DFT results

Ag1 Au1 H6 Rb2 (space group I4/mmm, No. 139) | DFT (PBEsol) | heat of formation -0.15 eV per atom
CaSn2Te3 (space group P-3m1), (10-10) surface, 11.6 Å film | WC | VBM depth below vacuum 4.80 eV
Al1 Cu2 Ti1 (space group P2/m, No. 10), neutral Al-on-Cu antisite defect (next to 4 Al, 6 Cu and 2 Ti), 36-atom cell, from the pure elements | MACE-MPA-0 (machine-learned potential) | ΔEf -0.48 eV
chalcopyrite-type ZnSnSb2 | WC | elastic stiffness constant C44 29.14 GPa | isotropic Poisson ratio (VRH) 0.295 | polycrystalline longitudinal elastic wave velocity vl 3.753 km s⁻¹ | transverse acoustic velocity vT in polycrystalline form 2.023 km s⁻¹ | Debye temperature from elastic wave velocities 211.9 K; vs experiment: longitudinal speed of sound = 4.028 km/s (polycrystal, 295 K, ultrasonic pulse echo), transverse speed of sound = 2.302 km/s (polycrystal, 295 K, ultrasonic pulse echo), Debye temperature = 243 K (polycrystal, from elastic constants, from pulse-echo speeds of sound extrapolated to zero porosity)
Fe1 Nb6 Sn1 (space group Pm-3, No. 200) | rev-vdW-DF2 | DOS near EF (about ±0.4 eV) 1.054 states/eV per atom
Nb2 Ni1 (space group I4/mcm, No. 140) | DFT (PBEsol) | elastic stiffness constant C33 332.6 GPa | elastic stiffness constant C44 67.59 GPa | isotropic Poisson ratio (VRH) 0.358 | polycrystalline longitudinal elastic wave velocity vl 5.768 km s⁻¹ | transverse acoustic velocity vT in polycrystalline form 2.714 km s⁻¹ | Debye temperature from elastic wave velocities 366.8 K
LaNi9In2 (space group P4/mbm), (100) surface, 8.2 Å film | DFT (r2SCAN) | DOS near EF (about ±0.2 eV) 0.854 states/eV per atom | degree of spin polarisation around EF -50.90 % | largest local spin magnetic moment μ_spin 0.638 Bohr magnetons
HfZrNi2Ge4 (space group P4mm), Mn substituting for Ni, 1 in 8 | GAM | energy of substitution 1.13 eV
Hf2ZrSe6 (space group C2/m), sheet, 1 layer | DFT (LDA) | conduction band minimum below the vacuum level 5.32 eV
Ti3NbFe2 (space group P4/mmm) | hybrid DFT (HSE06) | calculated bandgap energy 0.00 eV
ordered Ge0.125Si0.875 (space group P-4m2, No. 115), neutral Ge-on-Si antisite defect (site 1 of 4), 64-atom cell, Ge-rich | DFT (r2SCAN) | ΔEf 0.04 eV
In2 Te1, (110) thin film, about 12 Å thick, with Tl for the outermost In | DFT (r2SCAN) | DOS near EF (about ±0.2 eV) 0.330 states/eV per atom
Pt2S3 (space group R-3m), neutral S vacancy (site 3 of 3), 40-atom cell | DFT (LDA) (remark: doubtful: the average over energy may be far from the value at the Fermi level itself, and can even change the other way) | DOS near EF (about ±0.4 eV) 0.229 states/eV per atom
Ti3AlN2 (space group P63/mmc), Bi substituting for Ti (6-fold site), 1 in 24 | DFT (PBEsol) | DOS near EF (about ±0.4 eV) 0.478 states/eV per atom
Al1 C1 Cr1 Hf1 (space group P-6m2, No. 187) | hybrid DFT (HSE06) | DOS near EF (about ±0.4 eV) 0.261 states/eV per atom | degree of spin polarisation around EF 1.51 % | largest local spin magnetic moment μ_spin 2.320 Bohr magnetons
Nb1 Sc2 Si2 (space group P4/mbm, No. 127), substitutional Hf on the Nb site, 1 in 6 | DFT (PBEsol) | energy of substitution -0.13 eV
Al3 Cu1 Ni2 (space group P21/m, No. 11), neutral O at an interstitial site, 24-atom cell, from the pure elements | r2SCAN+rVV10 | ΔEf -0.92 eV
BaAgF5 (space group P-1), O substituting for F (site 2 of 5), 1 in 20 | DFT (r2SCAN) | total spin magnetic moment of the cell 1 Bohr magnetons | largest local spin magnetic moment μ_spin 0.871 Bohr magnetons
Rh4NiZn, (100) film, about 13 Å thick (on the ordered crystal's own axes), with Co for the outermost Ni | hybrid DFT (HSE06) (remark: doubtful) | workfunction 4.78 eV
Al4 O12 Sc3 Y1 (space group Pm, No. 6) | DFT (PBEsol) | hole effective mass (harmonic mean over directions) 1.090 mₑ | GH 120.3 GPa | Hill-averaged Young's modulus 304.2 GPa | highest zone-center phonon frequency of the computed cell 717.2 cm-1 | mixing energy relative to ScAlO3 and YAlO3 in the Pnma structure 11.77 meV/atom | isotropic Poisson ratio (VRH) 0.264
Ge2 Mo1 V1 Zr1 (space group Pmc21, No. 26) | hybrid DFT (HSE06) | bulk elastic modulus 175 GPa
ordered Mg0.25Cd0.5Zn0.25S (space group R3m, No. 160) | SevenNet-l3i5+D3(BJ) (machine-learned potential) | average volume per atom 23.0 Å³ per atom
Ca1 Ge1 P1 Pd1 Rh1 (space group C2, No. 5) | rev-vdW-DF2 | DOS near EF (about ±0.4 eV) 0.586 states/eV per atom
Bi1 Sc7 Se2 Te2 (space group P1, No. 1), close pair | vdW-DF3-opt1 | DOS near EF (about ±0.4 eV) 0.909 states/eV per atom
Ag1 O1 P1 S3 Zn1 (space group P1, No. 1) | DFT (PBEsol) | ρ 3.811 g/cc | mean nearest-neighbor separation 1.958 angstrom | lattice parameter a 5.487 angstrom | lattice parameter b 5.713 angstrom | lattice constant c 5.759 angstrom | ⟨dNN⟩ for O 1.546 angstrom
Ca1 Ir1 O3 (space group P6322, No. 182) | r2SCAN+rVV10 | DOS near EF (about ±0.4 eV) 0.454 states/eV per atom
Al3 Fe2 Pt1 (space group P4/mmm, No. 123) | SOGGA (remark: doubtful: it includes the strain energy of another functional's geometry) | heat of formation -0.59 eV per atom
As3 Ge1 Ni4 Y2 (space group P-4m2, No. 115) | DFT (PBEsol) | heat of formation -0.85 eV per atom
Al1 Ga2 Mn3(100) slab (space group Cmmm, No. 65), 5.7 Å film | DFT (r2SCAN) | magnetic moment 1.77 μB per atom
ordered In0.5Ga0.5SbSeTe2 (space group Pm, No. 6) | rev-vdW-DF2 | ρ 6.212 g/cc | mean nearest-neighbor separation 2.828 angstrom | lattice parameter a 7.368 angstrom | lattice parameter b 4.155 angstrom | lattice constant c 19.47 angstrom | conventional-cell β 100.3 degrees
Cu2 Fe1 Pt1(100) slab (space group I-4m2, No. 119), 3.7 Å film | DFT (PBEsol) | workfunction 4.91 eV
Pt1 Rh1 (space group P4/nmm, No. 129) | DFT (r2SCAN) | lattice parameter a 2.729 angstrom | lattice constant c 7.793 angstrom